{"formula": "GeO₂", "sg": "Pnma, no. 62", "case": "Ga_Ge, 1 in 8", "xc": "DD-r2SCANH", "remark": "doubtful: the run may have ended in a false, metastable or unconverged electronic or spin state", "computed width of the largest electronic gap close to EF [eV]": 3.707, "computed highest occupied to lowest unoccupied eigenvalue gap [eV]": 0.000, "maximum site-projected spin moment [Bohr magnetons]": 0.556, "measured": "undoped GeO2 (rutile, P42/mnm): band gap 4.68 eV"}
{"formula": "Zn3GaAlN4", "sg": "Cc", "case": "neutral Ga vacancy, 36-atom cell", "xc": "PBEsol", "remark": "doubtful: the moment doesn't fit the electron count, so bands are partly filled on this k-mesh", "computed width of the largest electronic gap close to EF [eV]": 0.641, "computed highest occupied to lowest unoccupied eigenvalue gap [eV]": 0.000}
{"formula": "In₅GaSe₄S₂", "sg": "P3m1, no. 156", "xc": "r2SCAN+D4", "computed width of the largest electronic gap close to EF [eV]": 0.952, "computed highest occupied to lowest unoccupied eigenvalue gap [eV]": 0.952}
{"formula": "CdZn₅O₆", "sg": "Cm, no. 8", "xc": "HSE06", "computed width of the largest electronic gap close to EF [eV]": 1.978, "computed highest occupied to lowest unoccupied eigenvalue gap [eV]": 1.978}
{"formula": "MgCd₂Zn₃Te₆", "sg": "Cm, no. 8", "case": "neutral Mg_Zn (site 1 of 3), 36-atom cell", "xc": "r2SCAN", "computed width of the largest electronic gap close to EF [eV]": 1.591, "computed highest occupied to lowest unoccupied eigenvalue gap [eV]": 1.591}
{"formula": "BaP10", "sg": "Cmc21", "case": "Na substituting for Ba, 1 in 6", "xc": "HSE06", "computed width of the largest electronic gap close to EF [eV]": 1.872, "computed highest occupied to lowest unoccupied eigenvalue gap [eV]": 0.000}
{"formula": "ScAgZrS₄", "sg": "Imma, no. 74", "xc": "vdW-DF-cx", "computed width of the largest electronic gap close to EF [eV]": 0.448, "computed highest occupied to lowest unoccupied eigenvalue gap [eV]": 0.448}
{"formula": "Mg5Zn3O8", "sg": "P2/m", "case": "neutral O vacancy (site 2 of 4), 32-atom cell", "xc": "MS0", "computed width of the largest electronic gap close to EF [eV]": 2.299, "computed highest occupied to lowest unoccupied eigenvalue gap [eV]": 2.299}
{"formula": "LaMnSbO6", "sg": "P312", "case": "neutral Sb interstitial, 27-atom cell", "xc": "TASK", "computed width of the largest electronic gap close to EF [eV]": 1.635, "computed highest occupied to lowest unoccupied eigenvalue gap [eV]": 0.000}
{"formula": "SiTe₂", "case": "atomically thin sheet", "xc": "HISS", "computed width of the largest electronic gap close to EF [eV]": 2.467, "computed highest occupied to lowest unoccupied eigenvalue gap [eV]": 2.467}
{"formula": "anatase TiO2", "sg": "I41/amd", "case": "Pd substituting for Ti, 1 in 10", "xc": "DD-RSH-CAM", "computed width of the largest electronic gap close to EF [eV]": 4.301, "computed highest occupied to lowest unoccupied eigenvalue gap [eV]": 4.301, "measured": "undoped TiO2 (anatase, I41/amd): band gap 3.2 eV"}
{"formula": "NiC2N2S2", "sg": "C2/m", "xc": "HSE06", "computed width of the largest electronic gap close to EF [eV]": 2.769, "computed highest occupied to lowest unoccupied eigenvalue gap [eV]": 2.769, "maximum site-projected spin moment [Bohr magnetons]": 1.567, "measured": "band gap 2.5 eV (powder, diffuse reflectance), ordered moment 1.75 μB (for Ni, 1.5 K, neutron powder diffraction)"}